Ta3NbCo8Ga4 (Pm-3m), spins ferromagnetic | PBEsol | volume 13 Å³ per atom
tetragonal BiFS (P4/nmm, #129) | B3PW91 | volume 18 Å³ per atom
monoclinic ordered Al1.5Ga0.5Se3 (Cm, #8) | PET-OMAD-S (machine-learned potential) | volume 27 Å³ per atom
rhombohedral Sb3Sn (R-3m, #166), +1% uniaxial deformation along [11-20] | r2SCAN | volume 31 Å³ per atom
monoclinic Hf2InTe4 (P2/m, #10), +3% uniaxial deformation along [010] | r2SCAN | volume 34 Å³ per atom
rhombohedral F6NiSb (R-3, #148), pressurized to 3 GPa | LDA | volume 12 Å³ per atom
orthorhombic BaCu4Se3 (Cmcm, #63) | r2SCAN | volume 20 Å³ per atom
triclinic Au2BaS3SeSi (P1, #1), ordered P1 structure with 40% unlike-atom pairs | r2SCAN | volume 26 Å³ per atom
In4GaAs5 (R-3m) | r2SCAN | volume 22 Å³ per atom
rhombohedral Mg5SSeTe3 (R3m, #160), +2.4% uniaxial deformation along [1-100] | HSE06 | volume 30 Å³ per atom
Ga2Al5N4Bi3 (R3m) | PET-OMAD-S (machine-learned potential) | volume 17 Å³ per atom
monoclinic Sc5Si4 (C2/m, #12) | HSE06 | volume 19 Å³ per atom
cubic AgHfZn2 (Fm-3m, #225) | HSE06 | volume 17 Å³ per atom
monoclinic Ca3MoO6 (C2/m, #12) | r2SCAN | volume 13 Å³ per atom
tetragonal GdPd2Si2 (I4/mmm, #139), -1.5% uniaxial deformation along [001] | PBEsol | volume 17 Å³ per atom
tetragonal Sb2SnZn (I-42d, #122), -1.5% uniaxial deformation along [100] | LDA | volume 30 Å³ per atom
rhombohedral ordered Ge1.5Sn0.5C3 (R3m, #160) | vdW-DF2 | volume 13 Å³ per atom
triclinic C11H17NO3 (P1, #1) | r2SCAN+D3(BJ) | volume 8 Å³ per atom; vs experimental value: volume = 8.79 Å³/atom (150 K, diffraction)
tetragonal CoLa2Ni4Si3 (P-4m2, #115) | SevenNet-l3i5 (machine-learned potential) | volume 16 Å³ per atom
trigonal LaO12Sb2Sn2Y (P31m, #157), biaxially strained by +1.5% in the (0001) plane | r2SCAN | volume 14 Å³ per atom
2H-TaS2 (P63/mmc) | rVV10 | volume 20 Å³ per atom; vs experimental value: volume = 19.18 Å³/atom (diffraction)
cubic AuNa3Te2 (I4132, #214) | r2SCAN | volume 30 Å³ per atom
rhombohedral La2Ni3Pt (R-3m, #166) | r2SCAN | volume 17 Å³ per atom
FePdPtAu5 (Pmm2) | r2SCAN (remark: not the ground state) | volume 16 Å³ per atom